Simulation summary

GGA-PBEsol gives KLaO2 [R-3m] (+3.6% biaxial strain in the (10-10) plane) an effective mass of electrons of 0.82 mₑ.

MACE-MPA-0+D3(BJ) (machine-learned potential) predicts that orthorhombic InAlAsSb [Pmm2] (+2.4% uniaxial strain along [001]) has an energy relative to the unstrained structure of 1.953 meV per atom and a uniaxial normal stress (compression negative) of 0.938 GPa.

HSE06@PBE predicts that stishovite (SiO2) (+2.25% shear strain between [001] and [110]) has a calculated lowest direct bandgap of 7.726 eV. In the lab, unstrained SiO2 (P42/mnm) shows an optical gap of 8.75 eV (single crystal, 290 K, optical absorption threshold).

GGA-PBE gives ZrMnNi [Amm2] a maximum spin magnetic moment on a single atom of 1.810 Bohr magnetons.

PET-OMat-S (machine-learned potential) gives hexagonal TaB2 a formation energy of -0.64 eV atom⁻¹. In the lab, it shows a formation enthalpy of -209.3 kJ/mol (298 K).

rSCAN predicts that body-centered cubic Al (remark: doubtful) has an average band velocity magnitude at EF of 16.88 10⁵ m/s.

GGA-PBEsol predicts that InGaAlSb3 [Imm2] (+3% shear strain between [010] and [100]) has a frequency of the lowest Γ-point optical mode (negative values denote imaginary frequencies) of 41.21 cm^-1.

PET-OMAD-S (machine-learned potential) predicts that tetragonal Zr4CSb4 [I4/mmm] has an elastic modulus C11 of 88.03 GPa, an elastic modulus C12 of 43.94 GPa, an elastic modulus C13 of 58.61 GPa, an elastic modulus C33 of 125.0 GPa and an elastic modulus C44 of -3.02 GPa.

r²SCAN gives tetragonal PbYGaO4 [I4mm] (remark: doubtful: it includes the strain energy of another functional's geometry) a formation energy of -2.33 eV atom⁻¹.

PBE+D3(BJ) gives trigonal Pt4SSe4Te3 [P3m1] a formation energy of -0.36 eV atom⁻¹.

SCAN predicts that tetragonal BaCdAsF [P4/nmm] (remark: doubtful: it includes the strain energy of another functional's geometry) has a formation energy of -2.05 eV atom⁻¹.

PBE+U gives orthorhombic Mn3CoTi2O8 [I212121] a cell length a of 6.099 Å, a b-axis length of 8.744 Å and a c of 12.52 Å.

MACE-MPA-0 (machine-learned potential) gives orthorhombic CaSrZr2O6 [Amm2] an atomic volume of 14.9 Å³ per atom.

HSE06 gives tetragonal WV2MoO10 [P-4] a maximum spin magnetic moment on a single atom of 1.019 Bohr magnetons.

GGA-PBE gives rhombohedral SrHgTe2 [R-3m] a frequency of the lowest Γ-point optical mode (negative values denote imaginary frequencies) of 35.94 cm^-1.

GGA-PBEsol predicts that Cu2InGaO4 [P-3m1] (+2.4% biaxial strain in the (0001) plane) has a cell length a of 3.213 Å, a c of 11.39 Å, a density of 6.124 g/cm³, an average distance from each atom to its closest neighbor of 1.902 Å, a minimum first-shell coordination distance d_min of In of 2.162 Å and a first-shell In bond distance (max.) of 2.162 Å.